Relaxed structures from a DFT study of interstitial Pd in LiNbO3 (R3c)

They can include metastable forms and reference structures, such as a clean host or a free molecule. Learned potentials proposed many of the starting structures, and made any amorphous part.

A periodic cell (Li16Nb16O48Pd, charge +2), relaxed in r2SCAN with forces of up to 0.23 eV/Å left:
81
Lattice="-5.1376 -8.8986 0 -10.2753 0 0 -5.1376 -2.9662 -9.2559" pbc="T T T"
Li -12.848 -7.396 -9.254
Nb -17.874 -10.379 -8.586
Nb -12.927 -10.317 -8.637
Nb -15.423 -5.924 -8.55
Nb -10.293 -5.929 -8.433
O -9.371 -10.531 -7.759
O -14.549 -10.585 -7.679
O -12.241 -8.817 -7.721
O -14.448 -7.288 -7.664
O -6.815 -6.117 -7.653
O -14.748 -4.358 -7.719
O -6.81 -2.895 -7.723
O -17.265 -8.846 -7.643
O -9.285 -7.3 -7.612
O -11.994 -6.097 -7.637
O -9.587 -4.391 -7.612
O -11.875 -2.858 -7.635
Li -10.324 -8.842 -7.057
Li -7.746 -4.487 -6.975
Li -12.89 -4.445 -6.951
Li -15.39 -8.912 -6.899
Nb -5.257 -2.773 -6.562
Nb -7.667 -7.459 -6.24
Nb -12.904 -7.404 -6.237
Nb -10.258 -2.95 -6.211
O -11.072 -10.098 -5.692
O -16.108 -10.323 -5.357
O -13.572 -5.856 -5.365
O -11.291 -4.318 -5.353
O -13.876 -8.765 -5.348
O -8.689 -8.787 -5.344
O -16.311 -7.596 -5.306
O -11.205 -7.515 -5.345
O -8.344 -5.858 -5.349
O -6.042 -4.256 -5.285
O -13.844 -3.077 -5.303
O -8.593 -3.135 -5.313
Li -12.893 -10.331 -4.692
Li -10.294 -5.914 -4.669
Li -17.951 -10.36 -4.635
Li -15.406 -5.97 -4.608
Nb -10.329 -8.823 -4.024
Pd -5.131 -2.953 -4.026
Nb -15.427 -8.933 -3.887
Nb -12.808 -4.476 -3.946
Nb -7.747 -4.547 -3.946
O -11.96 -9.139 -3.101
O -6.857 -9.129 -3.055
O -9.61 -7.384 -3.069
O -11.805 -5.838 -3.062
O -14.751 -7.444 -2.961
O -6.708 -5.812 -3.01
O -9.383 -4.618 -3.024
O -6.897 -2.953 -3.012
O -12.212 -2.933 -3.026
O -9.273 -1.41 -3.043
O -4.243 -1.408 -3.037
O -4.134 -4.835 -2.939
Li -7.715 -7.464 -2.351
Li -12.864 -7.447 -2.348
Li -10.295 -2.951 -2.299
Li -5.202 -3.003 -1.759
Nb -10.321 -5.913 -1.632
Nb -7.711 -1.487 -1.605
Nb -2.597 -1.501 -1.598
Nb -5.128 -5.969 -1.541
O -8.441 -8.847 -0.776
O -8.612 -6.116 -0.769
O -8.717 -2.856 -0.751
O -13.493 -8.847 -0.742
O -6.15 -7.353 -0.708
O -11.255 -7.332 -0.735
O -13.723 -6.127 -0.678
O -10.983 -4.413 -0.722
O -3.603 -2.84 -0.677
O -11.198 -1.692 -0.741
O -6.059 -1.692 -0.659
O -5.812 -4.432 -0.642
Li -15.395 -8.938 -0.218
Li -2.608 -4.428 -0.004
Li -5.13 -0.056 -0.005

A periodic cell (Li16Nb16O48Pd, charge +2, atomic moments summing to 1.9 μB), relaxed in r2SCAN with forces of up to 0.29 eV/Å left:
81
Lattice="-5.1376 -8.8986 0 -10.2753 0 0 -5.1376 -2.9662 -9.2559" pbc="T T T"
Nb -17.904 -10.368 -8.595
Nb -12.884 -10.324 -8.598
Nb -15.437 -5.996 -8.592
Nb -10.274 -5.932 -8.429
O -9.395 -10.527 -7.758
O -14.528 -10.565 -7.673
O -12.17 -8.854 -7.659
O -17.286 -8.839 -7.665
O -14.425 -7.31 -7.669
O -6.805 -6.125 -7.668
O -14.686 -4.41 -7.746
O -6.75 -2.88 -7.746
O -11.857 -2.832 -7.66
O -9.282 -7.315 -7.622
O -11.974 -6.11 -7.628
O -9.577 -4.383 -7.619
Li -12.827 -4.45 -6.955
Li -7.716 -4.471 -6.954
Li -15.41 -8.904 -6.898
Li -10.281 -8.89 -6.943
Nb -5.141 -2.961 -6.605
Nb -12.888 -7.417 -6.23
Nb -7.686 -7.448 -6.231
Nb -10.253 -2.927 -6.231
O -16.098 -10.313 -5.35
O -10.961 -10.331 -5.432
O -11.179 -7.594 -5.352
O -8.39 -5.882 -5.36
O -11.264 -4.326 -5.36
O -6.126 -4.336 -5.428
O -13.738 -3.146 -5.43
O -13.85 -8.787 -5.35
O -8.691 -8.792 -5.344
O -16.302 -7.6 -5.339
O -13.547 -5.887 -5.336
O -8.599 -3.125 -5.331
Li -17.95 -10.366 -4.651
Li -10.282 -5.929 -4.678
Li -12.873 -10.357 -4.646
Li -15.417 -5.962 -4.648
Nb -10.303 -8.82 -3.965
Nb -12.759 -4.452 -3.974
Nb -7.749 -4.516 -3.966
Pd -5.136 -2.972 -4.025
Nb -15.413 -8.898 -3.898
O -11.938 -9.115 -3.053
O -9.401 -4.637 -3.054
O -6.817 -9.091 -3.032
O -14.734 -7.358 -3.024
O -9.584 -7.346 -3.042
O -11.843 -5.823 -3.048
O -6.706 -5.791 -3.041
O -4.215 -4.634 -3.011
O -12.192 -2.911 -3.041
O -7.03 -2.945 -2.998
O -9.28 -1.363 -3.028
O -4.169 -1.338 -3.006
Li -12.864 -7.433 -2.337
Li -7.685 -7.432 -2.335
Li -10.273 -2.94 -2.326
Li -5.166 -2.964 -1.756
Nb -10.278 -5.926 -1.633
Nb -5.127 -5.93 -1.587
Nb -7.716 -1.488 -1.588
Nb -2.578 -1.475 -1.587
O -8.408 -8.823 -0.752
O -8.714 -2.87 -0.754
O -13.515 -8.829 -0.744
O -11.256 -7.307 -0.74
O -6.149 -7.288 -0.74
O -13.719 -6.104 -0.741
O -8.606 -6.089 -0.725
O -10.98 -4.399 -0.737
O -5.795 -4.397 -0.665
O -3.579 -2.819 -0.666
O -11.173 -1.678 -0.733
O -6.057 -1.685 -0.658
Li -15.409 -8.895 -0.256
Li -7.68 -4.413 0.001
Li -2.607 -4.434 -0.006
Li -5.123 -0.038 -0.006

A periodic cell (Li16Nb16O48Pd, charge +4), relaxed in r2SCAN with forces of up to 0.30 eV/Å left:
81
Lattice="-5.1376 -8.8986 0 -10.2753 0 0 -5.1376 -2.9662 -9.2559" pbc="T T T"
Nb -17.886 -10.359 -8.613
Nb -12.906 -10.308 -8.615
Nb -15.445 -6.029 -8.615
Nb -10.272 -5.93 -8.434
O -14.543 -10.576 -7.674
O -9.413 -10.464 -7.726
O -17.287 -8.818 -7.673
O -14.408 -7.313 -7.67
O -14.634 -4.416 -7.726
O -6.782 -2.92 -7.726
O -12.164 -8.905 -7.626
O -9.248 -7.283 -7.61
O -11.96 -6.155 -7.614
O -6.762 -6.083 -7.63
O -9.621 -4.369 -7.606
O -11.909 -2.812 -7.624
Li -10.273 -8.802 -6.98
Li -12.76 -4.498 -6.98
Li -7.788 -4.495 -6.973
Li -15.411 -8.903 -6.893
Nb -5.135 -2.963 -6.78
Nb -7.662 -7.476 -6.236
Nb -12.919 -7.426 -6.233
Nb -10.249 -2.895 -6.232
O -11.171 -7.656 -5.36
O -8.334 -5.842 -5.365
O -11.324 -4.303 -5.367
O -10.951 -10.452 -5.296
O -16.111 -10.3 -5.347
O -13.858 -8.802 -5.349
O -8.691 -8.767 -5.32
O -16.285 -7.598 -5.34
O -13.528 -5.899 -5.31
O -6.025 -4.255 -5.298
O -13.851 -3.096 -5.299
O -8.619 -3.141 -5.312
Li -10.279 -5.932 -4.786
Li -12.889 -10.378 -4.635
Li -17.957 -10.342 -4.636
Li -15.393 -5.974 -4.633
Pd -5.137 -2.968 -4.099
Nb -10.319 -8.775 -3.956
Nb -7.794 -4.555 -3.954
Nb -12.713 -4.468 -3.959
Nb -15.412 -8.899 -3.9
O -4.292 -4.5 -3.066
O -6.882 -2.941 -3.064
O -4.244 -1.467 -3.062
O -11.927 -9.077 -3.021
O -6.826 -9.126 -3.041
O -14.763 -7.332 -3.034
O -9.561 -7.34 -3.021
O -11.857 -5.847 -3.018
O -6.74 -5.794 -3.01
O -9.421 -4.609 -3.027
O -12.171 -2.94 -3.011
O -9.246 -1.352 -3.032
Li -7.666 -7.474 -2.344
Li -12.911 -7.424 -2.342
Li -10.254 -2.908 -2.337
Li -5.149 -2.966 -1.773
Nb -10.277 -5.935 -1.621
Nb -5.159 -5.923 -1.588
Nb -7.693 -1.47 -1.587
Nb -2.568 -1.502 -1.587
O -8.404 -8.835 -0.779
O -13.731 -6.109 -0.773
O -8.699 -2.86 -0.777
O -13.505 -8.831 -0.726
O -11.237 -7.312 -0.705
O -6.152 -7.284 -0.727
O -8.608 -6.078 -0.7
O -10.986 -4.412 -0.709
O -5.795 -4.398 -0.652
O -3.577 -2.822 -0.656
O -11.172 -1.687 -0.726
O -6.051 -1.686 -0.65
Li -15.415 -8.9 -0.482
Li -7.67 -4.381 -0.006
Li -2.646 -4.449 -0.013
Li -5.099 -0.064 -0.009

A periodic cell (Li16Nb16O48Pd), relaxed in r2SCAN with forces of up to 0.21 eV/Å left:
81
Lattice="-5.1376 -8.8986 0 -10.2753 0 0 -5.1376 -2.9662 -9.2559" pbc="T T T"
Li -12.822 -7.428 -9.228
Li -10.209 -2.987 -9.247
Li -5.129 -2.981 -9.158
Nb -17.939 -10.378 -8.64
Nb -12.805 -10.366 -8.495
Nb -15.366 -5.928 -8.534
Nb -10.296 -5.928 -8.507
O -12.124 -8.771 -7.69
O -9.284 -7.276 -7.661
O -6.815 -6.127 -7.69
O -9.28 -10.556 -7.589
O -14.471 -10.541 -7.61
O -17.301 -8.905 -7.579
O -14.416 -7.316 -7.644
O -11.968 -6.074 -7.643
O -14.768 -4.394 -7.644
O -9.571 -4.374 -7.65
O -11.825 -2.796 -7.628
O -6.661 -2.817 -7.603
Li -12.868 -4.416 -7.037
Li -15.383 -8.908 -6.909
Li -10.256 -8.871 -6.94
Li -7.657 -4.424 -6.941
Nb -12.85 -7.456 -6.22
Nb -7.685 -7.328 -6.248
Nb -10.23 -3 -6.214
Nb -5.143 -2.887 -6.159
Li -17.863 -10.183 -5.982
O -13.579 -3.295 -5.597
O -11.121 -10.166 -5.472
O -16.082 -10.334 -5.363
O -8.741 -8.68 -5.423
O -13.857 -8.78 -5.328
O -16.324 -7.598 -5.306
O -11.185 -7.511 -5.329
O -13.543 -5.93 -5.311
O -8.351 -5.802 -5.346
O -11.178 -4.361 -5.282
O -6.075 -4.289 -5.293
O -8.564 -3.121 -5.315
Li -12.884 -10.338 -4.621
Li -10.186 -5.967 -4.587
Li -15.393 -5.944 -4.577
Nb -10.332 -8.877 -3.96
Pd -3.59 -2.121 -4.014
Nb -15.473 -8.931 -3.887
Nb -12.777 -4.587 -3.934
Nb -7.68 -4.429 -3.883
O -12.026 -9.085 -3.064
O -9.586 -7.295 -3.1
O -6.832 -9.081 -2.954
O -14.754 -7.4 -3.005
O -11.845 -5.895 -2.989
O -6.709 -5.806 -2.998
O -4.208 -4.707 -3.041
O -9.355 -4.616 -3.008
O -6.99 -2.899 -2.992
O -9.32 -1.393 -3.022
O -12.136 -3.041 -2.895
O -4.369 -1.037 -2.544
Li -12.874 -7.455 -2.366
Li -7.737 -7.431 -2.286
Li -10.261 -2.996 -2.261
Li -5.184 -3.011 -2.134
Nb -10.223 -5.956 -1.602
Nb -5.122 -5.94 -1.593
Nb -7.714 -1.47 -1.615
Nb -2.534 -1.484 -1.524
O -13.552 -8.836 -0.715
O -11.21 -7.342 -0.715
O -6.063 -7.286 -0.66
O -13.698 -6.087 -0.713
O -8.558 -6.132 -0.714
O -10.929 -4.432 -0.714
O -5.799 -4.377 -0.716
O -8.702 -2.847 -0.711
O -3.573 -2.838 -0.687
O -11.138 -1.652 -0.658
O -8.288 -8.824 -0.584
O -6.093 -1.658 -0.65
Li -12.824 -4.407 -0.02

A periodic cell (Li16Nb16O48Pd, charge +1, atomic moments summing to 1 μB), relaxed in r2SCAN with forces of up to 0.19 eV/Å left:
81
Lattice="-5.1376 -8.8986 0 -10.2753 0 0 -5.1376 -2.9662 -9.2559" pbc="T T T"
Nb -17.911 -10.378 -8.572
Nb -12.903 -10.329 -8.613
Nb -15.429 -5.943 -8.555
Nb -10.292 -5.928 -8.421
O -9.379 -10.552 -7.756
O -14.544 -10.571 -7.675
O -12.221 -8.808 -7.716
O -14.45 -7.3 -7.666
O -6.833 -6.135 -7.674
O -14.754 -4.378 -7.727
O -11.855 -2.856 -7.656
O -6.778 -2.864 -7.727
O -17.277 -8.851 -7.648
O -9.303 -7.316 -7.616
O -11.993 -6.081 -7.632
O -9.564 -4.393 -7.616
Li -10.316 -8.888 -7.034
Li -7.7 -4.472 -6.957
Li -12.898 -4.426 -6.954
Li -15.404 -8.907 -6.902
Nb -5.22 -2.847 -6.469
Nb -12.887 -7.413 -6.233
Nb -7.687 -7.442 -6.23
Nb -10.261 -2.947 -6.222
O -11.052 -10.134 -5.651
O -16.107 -10.327 -5.353
O -8.69 -8.799 -5.354
O -13.576 -5.869 -5.368
O -11.254 -4.338 -5.354
O -6.128 -4.323 -5.413
O -13.746 -3.12 -5.42
O -13.866 -8.775 -5.348
O -16.313 -7.598 -5.318
O -11.205 -7.527 -5.347
O -8.385 -5.885 -5.349
O -8.596 -3.122 -5.324
Li -17.949 -10.366 -4.651
Li -12.876 -10.341 -4.677
Li -15.422 -5.959 -4.644
Li -10.286 -5.934 -4.634
Nb -10.317 -8.87 -4.009
Nb -12.807 -4.453 -3.984
Nb -7.729 -4.509 -3.952
Nb -15.424 -8.919 -3.89
Pd -5.088 -3 -3.938
O -11.965 -9.147 -3.091
O -9.626 -7.375 -3.072
O -11.821 -5.819 -3.067
O -6.839 -9.099 -3.037
O -14.735 -7.434 -2.969
O -6.695 -5.801 -3.034
O -4.139 -4.837 -2.967
O -9.383 -4.64 -3.047
O -12.218 -2.917 -3.041
O -7.024 -2.947 -2.982
O -9.303 -1.402 -3.027
O -4.167 -1.314 -3.01
Li -7.731 -7.436 -2.351
Li -12.846 -7.438 -2.345
Li -10.297 -2.972 -2.304
Li -5.225 -2.965 -1.721
Nb -5.126 -5.957 -1.557
Nb -10.316 -5.928 -1.648
Nb -7.735 -1.487 -1.595
Nb -2.591 -1.481 -1.588
O -8.616 -6.119 -0.765
O -13.52 -8.837 -0.743
O -8.435 -8.838 -0.749
O -11.276 -7.323 -0.748
O -6.152 -7.333 -0.725
O -13.728 -6.11 -0.685
O -10.979 -4.404 -0.743
O -5.812 -4.414 -0.654
O -8.724 -2.864 -0.737
O -3.606 -2.83 -0.68
O -11.19 -1.68 -0.737
O -6.073 -1.681 -0.653
Li -15.409 -8.917 -0.148
Li -7.717 -4.441 -0.003
Li -2.595 -4.427 -0.007
Li -5.142 -0.032 -0.007

A periodic cell (Li16Nb16O48Pd, charge +3, atomic moments summing to 0.9 μB), relaxed in r2SCAN with forces of up to 0.29 eV/Å left:
81
Lattice="-5.1376 -8.8986 0 -10.2753 0 0 -5.1376 -2.9662 -9.2559" pbc="T T T"
Li -12.826 -7.368 -9.251
Nb -17.882 -10.366 -8.607
Nb -12.918 -10.313 -8.622
Nb -15.439 -5.981 -8.581
Nb -10.289 -5.94 -8.432
O -9.406 -10.498 -7.764
O -14.548 -10.583 -7.677
O -12.194 -8.877 -7.652
O -17.287 -8.834 -7.659
O -14.432 -7.307 -7.667
O -14.694 -4.395 -7.714
O -6.796 -2.914 -7.736
O -9.277 -7.3 -7.608
O -11.988 -6.132 -7.629
O -6.795 -6.106 -7.645
O -9.617 -4.383 -7.611
O -11.899 -2.833 -7.635
Li -10.298 -8.846 -6.957
Li -12.827 -4.479 -6.956
Li -7.779 -4.492 -6.976
Li -15.409 -8.911 -6.894
Nb -5.189 -2.887 -6.69
Nb -7.676 -7.467 -6.234
Nb -12.917 -7.418 -6.231
Nb -10.263 -2.926 -6.222
O -10.995 -10.303 -5.469
O -16.115 -10.309 -5.354
O -11.187 -7.592 -5.354
O -8.356 -5.854 -5.36
O -11.321 -4.309 -5.36
O -13.87 -8.789 -5.348
O -8.698 -8.779 -5.329
O -16.305 -7.598 -5.326
O -13.552 -5.886 -5.33
O -6.057 -4.267 -5.299
O -13.848 -3.101 -5.311
O -8.617 -3.141 -5.316
Li -12.89 -10.358 -4.658
Li -10.298 -5.917 -4.721
Li -17.962 -10.361 -4.639
Li -15.407 -5.968 -4.613
Pd -5.154 -2.962 -4.069
Nb -10.329 -8.787 -3.978
Nb -7.778 -4.55 -3.953
Nb -15.426 -8.915 -3.895
Nb -12.767 -4.474 -3.943
O -11.948 -9.101 -3.054
O -6.846 -9.128 -3.048
O -14.764 -7.377 -3.009
O -9.583 -7.355 -3.034
O -11.844 -5.847 -3.034
O -6.737 -5.802 -3.009
O -4.232 -4.653 -3.003
O -9.417 -4.618 -3.03
O -12.196 -2.936 -3.017
O -6.918 -2.941 -3.045
O -9.267 -1.377 -3.038
O -4.251 -1.434 -3.05
Li -7.688 -7.464 -2.343
Li -12.893 -7.441 -2.34
Li -10.28 -2.927 -2.316
Li -5.175 -2.988 -1.768
Nb -10.298 -5.916 -1.622
Nb -5.143 -5.942 -1.573
Nb -7.709 -1.48 -1.596
Nb -2.59 -1.498 -1.59
O -8.427 -8.837 -0.778
O -8.718 -2.859 -0.763
O -13.506 -8.837 -0.738
O -11.248 -7.319 -0.721
O -6.163 -7.309 -0.727
O -13.727 -6.118 -0.739
O -8.617 -6.086 -0.719
O -10.989 -4.407 -0.712
O -5.807 -4.412 -0.65
O -3.593 -2.828 -0.661
O -11.192 -1.687 -0.728
O -6.062 -1.696 -0.659
Li -15.41 -8.908 -0.341
Li -2.626 -4.435 -0.005
Li -5.122 -0.064 -0.004

A periodic cell (Li16Nb16O48Pd, charge +6, atomic moments summing to 1.7 μB), relaxed in r2SCAN with forces of up to 0.42 eV/Å left:
81
Lattice="-5.1376 -8.8986 0 -10.2753 0 0 -5.1376 -2.9662 -9.2559" pbc="T T T"
Nb -17.882 -10.361 -8.614
Nb -12.924 -10.304 -8.608
Nb -15.468 -6.045 -8.618
Nb -10.285 -5.928 -8.41
O -14.561 -10.57 -7.665
O -9.414 -10.445 -7.722
O -17.285 -8.818 -7.664
O -14.427 -7.323 -7.659
O -14.629 -4.433 -7.73
O -6.805 -2.924 -7.721
O -12.194 -8.905 -7.606
O -9.263 -7.281 -7.578
O -11.969 -6.16 -7.582
O -6.765 -6.091 -7.604
O -9.629 -4.375 -7.571
O -11.908 -2.8 -7.605
Li -10.308 -8.807 -7.014
Li -12.763 -4.486 -7.033
Li -7.784 -4.507 -7.004
Li -15.423 -8.903 -6.894
Nb -5.135 -2.971 -6.844
Nb -7.664 -7.514 -6.253
Nb -12.971 -7.421 -6.244
Nb -10.237 -2.872 -6.242
O -8.346 -5.859 -5.351
O -11.316 -4.3 -5.359
O -10.929 -10.471 -5.291
O -16.113 -10.309 -5.324
O -13.879 -8.792 -5.329
O -8.701 -8.795 -5.3
O -11.201 -7.658 -5.349
O -16.312 -7.613 -5.317
O -13.571 -5.89 -5.284
O -6.039 -4.226 -5.298
O -13.886 -3.116 -5.299
O -8.601 -3.12 -5.291
Li -10.292 -5.946 -4.882
Li -17.945 -10.366 -4.629
Li -12.9 -10.33 -4.643
Li -5.181 -5.991 -4.644
Pd -5.149 -2.974 -4.101
Nb -10.314 -8.732 -3.996
Nb -7.863 -4.563 -4
Nb -12.679 -4.511 -4.008
Nb -15.428 -8.901 -3.888
O -4.313 -4.431 -3.054
O -4.297 -1.509 -3.063
O -11.913 -9.161 -3.035
O -6.842 -9.144 -3.021
O -14.789 -7.325 -3.008
O -9.563 -7.338 -3.015
O -11.862 -5.862 -3.018
O -6.693 -5.721 -3.025
O -9.441 -4.596 -3.016
O -6.826 -2.964 -3.045
O -12.263 -2.941 -3.014
O -9.249 -1.344 -3.006
Li -7.68 -7.472 -2.329
Li -12.919 -7.424 -2.333
Li -10.284 -2.905 -2.334
Li -5.173 -2.967 -1.742
Nb -10.286 -5.937 -1.611
Nb -2.579 -1.502 -1.551
Nb -5.174 -5.939 -1.543
Nb -7.716 -1.468 -1.547
O -8.423 -8.834 -0.769
O -13.731 -6.107 -0.77
O -8.709 -2.874 -0.769
O -13.517 -8.828 -0.705
O -11.25 -7.318 -0.71
O -6.171 -7.292 -0.713
O -8.612 -6.081 -0.704
O -11.005 -4.417 -0.704
O -11.183 -1.7 -0.717
Li -15.431 -8.911 -0.611
O -5.801 -4.403 -0.624
O -3.597 -2.825 -0.638
O -6.069 -1.689 -0.617
Li -2.658 -4.451 -0.034
Li -7.68 -4.391 -0.008
Li -5.117 -0.06 -0.019

A periodic cell (Li16Nb16O48Pd, charge +5, atomic moments summing to 0.9 μB), relaxed in r2SCAN with forces of up to 0.37 eV/Å left:
81
Lattice="-5.1376 -8.8986 0 -10.2753 0 0 -5.1376 -2.9662 -9.2559" pbc="T T T"
Nb -17.879 -10.361 -8.614
Nb -12.917 -10.302 -8.616
Nb -15.448 -6.041 -8.62
Nb -10.274 -5.929 -8.426
O -14.549 -10.572 -7.67
O -9.411 -10.465 -7.723
O -17.282 -8.82 -7.668
O -14.409 -7.318 -7.667
O -14.622 -4.427 -7.739
O -6.788 -2.922 -7.73
O -12.171 -8.907 -7.619
O -9.248 -7.284 -7.602
O -11.959 -6.158 -7.606
O -6.756 -6.091 -7.621
O -9.624 -4.367 -7.595
O -11.906 -2.806 -7.614
Li -10.281 -8.806 -6.986
Li -12.756 -4.497 -6.987
Li -7.785 -4.5 -6.986
Li -15.409 -8.901 -6.891
Nb -5.135 -2.986 -6.818
Nb -7.658 -7.499 -6.246
Nb -12.929 -7.421 -6.236
Nb -10.24 -2.885 -6.236
O -11.177 -7.662 -5.351
O -8.341 -5.852 -5.368
O -11.319 -4.299 -5.362
O -10.928 -10.457 -5.295
O -16.103 -10.301 -5.337
O -13.863 -8.793 -5.342
O -8.695 -8.782 -5.311
O -16.293 -7.605 -5.33
O -13.534 -5.89 -5.306
O -6.026 -4.242 -5.305
O -13.864 -3.098 -5.297
O -8.602 -3.13 -5.309
Li -10.286 -5.938 -4.806
Li -12.889 -10.356 -4.644
Li -17.944 -10.349 -4.629
Li -15.406 -5.974 -4.643
Pd -5.14 -2.958 -4.104
Nb -10.314 -8.753 -3.957
Nb -7.829 -4.568 -3.992
Nb -12.694 -4.482 -3.977
Nb -15.409 -8.898 -3.894
O -4.312 -4.456 -3.071
O -6.841 -2.957 -3.068
O -4.259 -1.47 -3.063
O -11.927 -9.112 -3.025
O -6.822 -9.129 -3.035
O -14.769 -7.319 -3.028
O -9.553 -7.333 -3.017
O -11.854 -5.855 -3.018
O -6.72 -5.756 -3.019
O -9.428 -4.607 -3.029
O -12.193 -2.946 -3.013
O -9.234 -1.351 -3.024
Li -7.66 -7.464 -2.342
Li -12.909 -7.427 -2.342
Li -10.26 -2.909 -2.338
Li -5.141 -2.956 -1.758
Nb -10.28 -5.934 -1.613
Nb -5.157 -5.929 -1.569
Nb -7.699 -1.463 -1.562
Nb -2.567 -1.502 -1.585
O -8.402 -8.833 -0.777
O -13.726 -6.107 -0.77
O -8.696 -2.868 -0.779
O -13.511 -8.826 -0.714
O -11.238 -7.315 -0.707
O -6.155 -7.281 -0.722
O -8.607 -6.075 -0.703
O -10.992 -4.414 -0.71
O -3.578 -2.818 -0.65
O -11.172 -1.693 -0.724
O -5.789 -4.393 -0.648
O -6.053 -1.688 -0.641
Li -15.423 -8.902 -0.521
Li -7.666 -4.386 -0.004
Li -2.647 -4.445 -0.013
Li -5.099 -0.064 -0.01

A periodic cell (Li16Nb16O48Pd, charge +6, atomic moments summing to 1.7 μB), relaxed in r2SCAN with forces of up to 0.36 eV/Å left:
81
Lattice="-5.1376 -8.8986 0 -10.2753 0 0 -5.1376 -2.9662 -9.2559" pbc="T T T"
Li -7.674 -7.412 -9.136
Li -10.268 -2.907 -8.818
Nb -17.938 -10.388 -8.525
Nb -15.34 -5.924 -8.543
Nb -10.208 -5.861 -8.527
Nb -12.79 -10.371 -8.381
O -9.335 -10.587 -7.678
O -17.258 -8.822 -7.708
O -14.339 -7.299 -7.674
O -9.205 -7.215 -7.685
O -11.911 -6.078 -7.666
O -6.727 -6.102 -7.671
O -14.63 -4.389 -7.652
O -6.681 -2.889 -7.658
O -14.471 -10.524 -7.57
O -12.047 -8.837 -7.633
O -9.563 -4.33 -7.62
O -11.78 -2.797 -7.582
Li -10.12 -8.865 -7.213
Li -15.405 -8.844 -7.022
Li -7.696 -4.484 -6.967
Li -12.744 -4.404 -7.028
Nb -7.619 -7.389 -6.258
Nb -12.767 -7.317 -6.32
Nb -5.056 -3.093 -6.297
Nb -10.268 -2.925 -6.137
O -10.973 -10.383 -5.394
O -13.711 -8.753 -5.352
O -8.653 -8.792 -5.444
O -16.223 -7.614 -5.377
O -8.308 -5.868 -5.356
O -11.095 -7.504 -5.338
O -13.486 -5.863 -5.33
O -6.062 -4.35 -5.311
O -11.239 -4.33 -5.301
O -13.708 -3.143 -5.31
O -8.57 -3.147 -5.274
O -16.079 -10.318 -5.224
Li -17.966 -10.361 -4.737
Li -15.387 -5.964 -4.66
Li -10.168 -5.867 -4.741
Li -7.676 -1.528 -4.589
Nb -10.324 -9.002 -4.294
Nb -15.154 -8.839 -4.06
Nb -12.804 -4.466 -3.991
Nb -7.672 -4.392 -3.962
O -12.104 -2.886 -3.051
O -11.753 -9.066 -3.016
O -6.772 -8.888 -2.986
O -9.352 -7.431 -3.006
O -14.703 -7.337 -3.014
O -6.725 -5.899 -3.001
O -11.814 -5.828 -3.012
O -9.323 -4.734 -3.039
O -4.226 -4.607 -3.048
O -6.977 -2.92 -3.015
O -9.176 -1.305 -3.036
O -4.024 -1.178 -3.047
Li -10.12 -2.936 -2.375
Li -12.804 -7.488 -2.314
Li -5.12 -2.907 -2.326
Pd -7.653 -7.396 -2.073
Li -10.254 -8.979 -1.66
Nb -2.441 -1.649 -1.657
Nb -10.388 -5.846 -1.628
Nb -4.975 -5.784 -1.633
Nb -7.663 -1.482 -1.58
O -8.352 -8.776 -0.811
O -6.156 -7.279 -0.798
O -8.51 -6.148 -0.79
O -13.437 -8.813 -0.733
O -11.107 -7.374 -0.745
O -13.674 -6.101 -0.706
O -10.936 -4.377 -0.685
O -5.75 -4.345 -0.717
O -8.655 -2.847 -0.737
O -3.507 -2.809 -0.709
O -11.088 -1.631 -0.728
O -5.924 -1.568 -0.732
Li -15.332 -8.873 -0.096
Li -7.626 -4.431 -0.12

A periodic cell (Li16Nb16O48Pd, charge +3, atomic moments summing to 0.9 μB), relaxed in r2SCAN with forces of up to 0.20 eV/Å left:
81
Lattice="-5.1376 -8.8986 0 -10.2753 0 0 -5.1376 -2.9662 -9.2559" pbc="T T T"
Li -12.872 -7.425 -9.233
Li -7.679 -7.367 -9.228
Li -15.373 -2.975 -9.235
Li -10.246 -2.966 -9.233
Nb -15.371 -5.915 -8.794
Nb -17.908 -10.385 -8.516
Nb -12.858 -10.418 -8.492
Nb -10.297 -5.895 -8.488
O -14.413 -7.208 -7.655
O -6.729 -6.178 -7.669
O -14.53 -10.553 -7.616
O -9.353 -10.619 -7.63
O -17.267 -8.892 -7.59
O -12.173 -8.829 -7.628
O -9.273 -7.276 -7.64
O -11.937 -6.052 -7.566
O -14.799 -4.456 -7.642
O -9.558 -4.368 -7.616
O -11.829 -2.877 -7.608
O -6.75 -2.857 -7.564
Li -15.386 -8.851 -6.961
Li -7.67 -4.515 -7.039
Li -10.25 -8.899 -6.929
Li -12.878 -4.43 -6.931
Li -15.447 -6.01 -6.4
Nb -12.817 -7.474 -6.257
Nb -7.752 -7.394 -6.267
Nb -5.079 -2.907 -6.26
Nb -10.274 -2.983 -6.231
O -8.713 -8.78 -5.352
O -16.275 -7.553 -5.386
O -16.091 -10.328 -5.305
O -10.948 -10.342 -5.323
O -13.846 -8.755 -5.331
O -11.175 -7.592 -5.315
O -13.659 -5.902 -5.296
O -8.347 -5.864 -5.33
O -6.013 -4.448 -5.306
O -11.258 -4.333 -5.308
O -13.736 -3.185 -5.311
O -8.575 -3.128 -5.303
Li -7.728 -10.372 -4.632
Li -12.808 -10.332 -4.621
Li -10.265 -5.951 -4.603
Pd -5.108 -5.904 -4.189
Nb -15.448 -8.986 -3.929
Nb -10.235 -8.885 -3.926
Nb -12.756 -4.4 -3.863
Nb -7.754 -4.356 -3.936
O -11.935 -9.099 -3.033
O -6.817 -9.026 -3.031
O -9.579 -7.356 -3.012
O -14.711 -7.337 -2.96
O -11.829 -5.824 -3.036
O -6.677 -5.793 -2.956
O -9.346 -4.647 -3.01
O -12.108 -2.874 -3.015
O -6.982 -2.907 -3.024
O -4.113 -1.355 -3.022
O -9.275 -1.335 -3.011
O -4.14 -4.542 -2.823
Li -10.236 -2.962 -2.386
Li -12.803 -7.413 -2.349
Li -7.689 -7.405 -2.284
Li -5.136 -2.929 -2.27
Nb -10.248 -5.981 -1.586
Nb -2.612 -1.459 -1.591
Nb -7.64 -1.419 -1.606
Nb -5.116 -5.914 -1.376
O -10.98 -4.409 -0.772
O -8.665 -2.863 -0.79
O -11.156 -1.616 -0.756
O -13.512 -8.841 -0.698
O -8.375 -8.813 -0.684
O -11.262 -7.326 -0.694
O -8.595 -6.12 -0.684
O -3.552 -2.803 -0.672
O -6.006 -1.655 -0.679
O -6.092 -7.31 -0.603
O -13.709 -6.078 -0.585
O -5.855 -4.377 -0.602
